PBE+D3(BJ) predicts that trigonal MgCd5S6 (P3m1) (with the lattice vectors of MgCd5Se6) has a calculated Eg of 1.09 eV.

r2SCANh predicts that zinc-blende MgTe has a calculated Eg of 3.62 eV. Experimentally, MgTe (F-43m) has a band gap of 3.6 eV.